Computed values

| Crystal | Space group | System | Theory | Result | experimental value |
|---|---|---|---|---|---|
| Sr3Sc2O6 | I4/mmm | - | r2SCAN, harmonic | min. optical phonon freq. at Γ (DFT-r2SCAN, neg. if imag.) 69 cm-1; maximum Γ-point phonon frequency ω_max (r²SCAN, no non-analytic term correction) 681 cm-1; softest cell-doubling zone-boundary phonon in r2SCAN (imaginary frequencies given as negative) -70 cm-1; r2SCAN most negative phonon frequency (0 if no imaginary modes) -70 cm-1; highest r2SCAN phonon frequency 733 cm-1 | - |
| BiTeSe4 | P2/m | - | r2SCAN+rVV10, harmonic | min. optical phonon freq. at Γ (DFT-r2SCAN, neg. if imag.) 43 cm-1; maximum Γ-point phonon frequency ω_max (r²SCAN, no non-analytic term correction) 215 cm-1; softest cell-doubling zone-boundary phonon in r2SCAN (imaginary frequencies given as negative) 14 cm-1; r2SCAN most negative phonon frequency (0 if no imaginary modes) 0 cm-1; highest r2SCAN phonon frequency 216 cm-1; mean phonon wavenumber at the r²SCAN level 105 cm-1 | - |
| Tl4Si5O12 | C2/c | - | r2SCAN, harmonic | min. optical phonon freq. at Γ (DFT-r2SCAN, neg. if imag.) -10 cm-1; maximum Γ-point phonon frequency ω_max (r²SCAN, no non-analytic term correction) 1179 cm-1; softest cell-doubling zone-boundary phonon in r2SCAN (imaginary frequencies given as negative) -12 cm-1; highest r2SCAN phonon frequency 1190 cm-1 | - |
| Sc2GaC MAX phase | - | - | r2SCAN, harmonic | min. optical phonon freq. at Γ (DFT-r2SCAN, neg. if imag.) 64 cm-1; maximum Γ-point phonon frequency ω_max (r²SCAN, no non-analytic term correction) 539 cm-1; softest cell-doubling zone-boundary phonon in r2SCAN (imaginary frequencies given as negative) -19 cm-1; r2SCAN most negative phonon frequency (0 if no imaginary modes) -19 cm-1; highest r2SCAN phonon frequency 616 cm-1 | - |
| Th5Tc3 | P63/mcm | - | r2SCAN+rVV10, harmonic | min. optical phonon freq. at Γ (DFT-r2SCAN, neg. if imag.) -45 cm-1; maximum Γ-point phonon frequency ω_max (r²SCAN, no non-analytic term correction) 147 cm-1; softest cell-doubling zone-boundary phonon in r2SCAN (imaginary frequencies given as negative) -46 cm-1; r2SCAN most negative phonon frequency (0 if no imaginary modes) -46 cm-1; highest r2SCAN phonon frequency 152 cm-1 | - |
| MgZrN2 | I41/amd | - | r2SCAN, harmonic | min. optical phonon freq. at Γ (DFT-r2SCAN, neg. if imag.) 175 cm-1; maximum Γ-point phonon frequency ω_max (r²SCAN, no non-analytic term correction) 557 cm-1; softest cell-doubling zone-boundary phonon in r2SCAN (imaginary frequencies given as negative) 104 cm-1; r2SCAN most negative phonon frequency (0 if no imaginary modes) 0 cm-1; highest r2SCAN phonon frequency 731 cm-1; mean phonon wavenumber at the r²SCAN level 366 cm-1 | - |
| MgGeO3 ilmenite | - | - | r2SCAN, harmonic | min. optical phonon freq. at Γ (DFT-r2SCAN, neg. if imag.) 204 cm-1; maximum Γ-point phonon frequency ω_max (r²SCAN, no non-analytic term correction) 714 cm-1; softest cell-doubling zone-boundary phonon in r2SCAN (imaginary frequencies given as negative) 120 cm-1; r2SCAN most negative phonon frequency (0 if no imaginary modes) 0 cm-1; highest r2SCAN phonon frequency 758 cm-1; mean phonon wavenumber at the r²SCAN level 428 cm-1 | highest zone-centre phonon 722 cm⁻¹ (powder, Raman and infrared spectroscopy) |
| monoclinic Sr2ZnWO6 | - | - | r2SCAN, harmonic | min. optical phonon freq. at Γ (DFT-r2SCAN, neg. if imag.) 69 cm-1; maximum Γ-point phonon frequency ω_max (r²SCAN, no non-analytic term correction) 840 cm-1; softest cell-doubling zone-boundary phonon in r2SCAN (imaginary frequencies given as negative) 53 cm-1; r2SCAN most negative phonon frequency (0 if no imaginary modes) 0 cm-1; highest r2SCAN phonon frequency 840 cm-1; mean phonon wavenumber at the r²SCAN level 310 cm-1 | highest zone-centre phonon 855 cm⁻¹ (powder, Raman) |
| BaNb2O6 | Pbam | - | r2SCAN, harmonic | min. optical phonon freq. at Γ (DFT-r2SCAN, neg. if imag.) 22 cm-1; maximum Γ-point phonon frequency ω_max (r²SCAN, no non-analytic term correction) 837 cm-1; softest cell-doubling zone-boundary phonon in r2SCAN (imaginary frequencies given as negative) 22 cm-1; r2SCAN most negative phonon frequency (0 if no imaginary modes) 0 cm-1; highest r2SCAN phonon frequency 879 cm-1; mean phonon wavenumber at the r²SCAN level 343 cm-1 | - |
| InGaAl2O6 | C2/c | - | r2SCAN, harmonic | min. optical phonon freq. at Γ (DFT-r2SCAN, neg. if imag.) 55 cm-1; maximum Γ-point phonon frequency ω_max (r²SCAN, no non-analytic term correction) 890 cm-1; softest cell-doubling zone-boundary phonon in r2SCAN (imaginary frequencies given as negative) 62 cm-1; r2SCAN most negative phonon frequency (0 if no imaginary modes) 0 cm-1; highest r2SCAN phonon frequency 915 cm-1; mean phonon wavenumber at the r²SCAN level 426 cm-1 | - |
| Sr3Al2O6 | I4/mmm | - | r2SCAN, harmonic | min. optical phonon freq. at Γ (DFT-r2SCAN, neg. if imag.) 100 cm-1; maximum Γ-point phonon frequency ω_max (r²SCAN, no non-analytic term correction) 739 cm-1; softest cell-doubling zone-boundary phonon in r2SCAN (imaginary frequencies given as negative) 59 cm-1; r2SCAN most negative phonon frequency (0 if no imaginary modes) 0 cm-1; highest r2SCAN phonon frequency 767 cm-1; mean phonon wavenumber at the r²SCAN level 345 cm-1 | - |
| SrO3 | Aea2 | - | r2SCAN, harmonic | min. optical phonon freq. at Γ (DFT-r2SCAN, neg. if imag.) 63 cm-1; maximum Γ-point phonon frequency ω_max (r²SCAN, no non-analytic term correction) 917 cm-1; softest cell-doubling zone-boundary phonon in r2SCAN (imaginary frequencies given as negative) 47 cm-1; r2SCAN most negative phonon frequency (0 if no imaginary modes) 0 cm-1; highest r2SCAN phonon frequency 917 cm-1; mean phonon wavenumber at the r²SCAN level 329 cm-1 | - |
| sulvanite-type Cu3VTe4 | P-43m | - | r2SCAN, harmonic | min. optical phonon freq. at Γ (DFT-r2SCAN, neg. if imag.) 64 cm-1; maximum Γ-point phonon frequency ω_max (r²SCAN, no non-analytic term correction) 293 cm-1; softest cell-doubling zone-boundary phonon in r2SCAN (imaginary frequencies given as negative) 35 cm-1; r2SCAN most negative phonon frequency (0 if no imaginary modes) 0 cm-1; highest r2SCAN phonon frequency 301 cm-1; mean phonon wavenumber at the r²SCAN level 146 cm-1 | - |
| CaMg14CrO16 | Pmmm | - | harmonic phonons (r2SCAN, with PBEsol+U's Born charges) | min. optical phonon freq. at Γ (DFT-r2SCAN, neg. if imag.) 174 cm-1; maximum Γ-point phonon frequency ω_max (r²SCAN, no non-analytic term correction) 671 cm-1; softest cell-doubling zone-boundary phonon in r2SCAN (imaginary frequencies given as negative) -147 cm-1; r2SCAN most negative phonon frequency (0 if no imaginary modes) -147 cm-1; highest r2SCAN phonon frequency 726 cm-1 | - |
| CaGeN2 | I-42d | - | r2SCAN, harmonic | min. optical phonon freq. at Γ (DFT-r2SCAN, neg. if imag.) 145 cm-1; maximum Γ-point phonon frequency ω_max (r²SCAN, no non-analytic term correction) 785 cm-1; softest cell-doubling zone-boundary phonon in r2SCAN (imaginary frequencies given as negative) -39 cm-1; r2SCAN most negative phonon frequency (0 if no imaginary modes) -39 cm-1; highest r2SCAN phonon frequency 822 cm-1 | - |
| Ba16Zr7VO32 | P4/mmm | - | harmonic phonons (r2SCAN, with PBEsol+U's Born charges) | min. optical phonon freq. at Γ (DFT-r2SCAN, neg. if imag.) 49 cm-1; maximum Γ-point phonon frequency ω_max (r²SCAN, no non-analytic term correction) 791 cm-1; softest cell-doubling zone-boundary phonon in r2SCAN (imaginary frequencies given as negative) 32 cm-1; r2SCAN most negative phonon frequency (0 if no imaginary modes) 0 cm-1; highest r2SCAN phonon frequency 791 cm-1; mean phonon wavenumber at the r²SCAN level 255 cm-1 | - |
| MgIr3 | Imm2 | - | r2SCAN, harmonic | min. optical phonon freq. at Γ (DFT-r2SCAN, neg. if imag.) 121 cm-1; maximum Γ-point phonon frequency ω_max (r²SCAN, no non-analytic term correction) 341 cm-1; softest cell-doubling zone-boundary phonon in r2SCAN (imaginary frequencies given as negative) 72 cm-1; r2SCAN most negative phonon frequency (0 if no imaginary modes) 0 cm-1; highest r2SCAN phonon frequency 400 cm-1; mean phonon wavenumber at the r²SCAN level 186 cm-1 | - |
| Hf2TiO6 | P21/c | - | r2SCAN, harmonic | min. optical phonon freq. at Γ (DFT-r2SCAN, neg. if imag.) 56 cm-1; maximum Γ-point phonon frequency ω_max (r²SCAN, no non-analytic term correction) 834 cm-1; softest cell-doubling zone-boundary phonon in r2SCAN (imaginary frequencies given as negative) 33 cm-1; r2SCAN most negative phonon frequency (0 if no imaginary modes) 0 cm-1; highest r2SCAN phonon frequency 835 cm-1; mean phonon wavenumber at the r²SCAN level 378 cm-1 | - |
| ScMg2Ag | Fm-3m | - | r2SCAN, harmonic | min. optical phonon freq. at Γ (DFT-r2SCAN, neg. if imag.) 109 cm-1; maximum Γ-point phonon frequency ω_max (r²SCAN, no non-analytic term correction) 283 cm-1; softest cell-doubling zone-boundary phonon in r2SCAN (imaginary frequencies given as negative) -32 cm-1; r2SCAN most negative phonon frequency (0 if no imaginary modes) -32 cm-1; highest r2SCAN phonon frequency 298 cm-1 | - |
| Ba3Al3N5 | P-1 | - | r2SCAN, harmonic | min. optical phonon freq. at Γ (DFT-r2SCAN, neg. if imag.) 59 cm-1; maximum Γ-point phonon frequency ω_max (r²SCAN, no non-analytic term correction) 742 cm-1; softest cell-doubling zone-boundary phonon in r2SCAN (imaginary frequencies given as negative) 40 cm-1; r2SCAN most negative phonon frequency (0 if no imaginary modes) 0 cm-1; highest r2SCAN phonon frequency 765 cm-1; mean phonon wavenumber at the r²SCAN level 349 cm-1 | - |
| ZrSnF6 | P2/c | element: Sn | r2SCAN+rVV10, harmonic | min. optical phonon freq. at Γ (DFT-r2SCAN, neg. if imag.) 47 cm-1; maximum Γ-point phonon frequency ω_max (r²SCAN, no non-analytic term correction) 556 cm-1; softest cell-doubling zone-boundary phonon in r2SCAN (imaginary frequencies given as negative) 47 cm-1; r2SCAN most negative phonon frequency (0 if no imaginary modes) 0 cm-1; highest r2SCAN phonon frequency 590 cm-1; mean phonon wavenumber at the r²SCAN level 259 cm-1 | - |
| Pd2Bi | I4/mmm | - | r2SCAN, harmonic | min. optical phonon freq. at Γ (DFT-r2SCAN, neg. if imag.) 78 cm-1; maximum Γ-point phonon frequency ω_max (r²SCAN, no non-analytic term correction) 151 cm-1; softest cell-doubling zone-boundary phonon in r2SCAN (imaginary frequencies given as negative) -13 cm-1; r2SCAN most negative phonon frequency (0 if no imaginary modes) -18 cm-1; highest r2SCAN phonon frequency 161 cm-1 | - |
| Ba2Ta2O7 | Cmcm | - | r2SCAN, harmonic | min. optical phonon freq. at Γ (DFT-r2SCAN, neg. if imag.) 20 cm-1; maximum Γ-point phonon frequency ω_max (r²SCAN, no non-analytic term correction) 866 cm-1; softest cell-doubling zone-boundary phonon in r2SCAN (imaginary frequencies given as negative) 17 cm-1; r2SCAN most negative phonon frequency (0 if no imaginary modes) 0 cm-1; highest r2SCAN phonon frequency 873 cm-1; mean phonon wavenumber at the r²SCAN level 319 cm-1 | - |
| Mg2InPN4 | Pmn21 | - | r2SCAN, harmonic | min. optical phonon freq. at Γ (DFT-r2SCAN, neg. if imag.) 112 cm-1; maximum Γ-point phonon frequency ω_max (r²SCAN, no non-analytic term correction) 908 cm-1; softest cell-doubling zone-boundary phonon in r2SCAN (imaginary frequencies given as negative) 78 cm-1; r2SCAN most negative phonon frequency (0 if no imaginary modes) 0 cm-1; highest r2SCAN phonon frequency 980 cm-1; mean phonon wavenumber at the r²SCAN level 468 cm-1 | - |